Computed values

compound & space group & system & theory & remark & volume per atom [Å^3/atom] & experiment \\
\hline
NbZrPb2O6 & P4/mmm, #123 & - & PET-OMAD-S (machine-learned potential) & - & 13.7 & - \\
YGaAl4N6 & Cm & - & DFT-PBE & - & 11.9 & - \\
ZrTe5 (zirconium pentatelluride) & Cmcm, #63 & - & PET-OMat-S+D3(BJ) (machine-learned potential) & - & 32.0 & - \\
CoAl (cobalt aluminide) & R-3m, #166 & under biaxial strain of -0.5% in the (0001) plane & MEAM (force field) & - & 13.2 & - \\
Ni2FeO4 & Fd-3m, #227 & under biaxial strain of -1.5% in the (001) plane & DFT-PBEsol & doubtful & 9.0 & - \\
pyrophanite (MnTiO3) & R-3 & -1.5% biaxial strain in the (0001) plane & PET-OMat-S (machine-learned potential) & - & 11.1 & unstrained MnTiO3 (R-3): volume = 10.89 Å³/atom (diffraction) \\
cubic perovskite VPbO3 & - & - & DFT-PBEsol & - & 11.4 & VPbO3 (P4mm): volume = 13.53 Å³/atom (300 K, diffraction) \\
WSnO5 & I4mm, #107 & at 20 GPa & MACE-MPA-0 (machine-learned potential) & - & 15.6 & - \\
GaAlN2 & Cm & +2% biaxial strain in the (100) plane & DFT-PBEsol & - & 11.2 & - \\
Fe2Si3 & P-4c2, #116 & under biaxial strain of +2.25% in the (001) plane & PET-OMAD-S (machine-learned potential) & - & 12.0 & - \\
CaC2-type barium peroxide & - & - & DFT-r2SCAN & - & 16.6 & volume = 16.33 Å³/atom (diffraction) \\
Fe7Cr5Y & Imm2, #44 & under biaxial strain of -1% in the (001) plane & DFT-PBEsol & - & 11.7 & - \\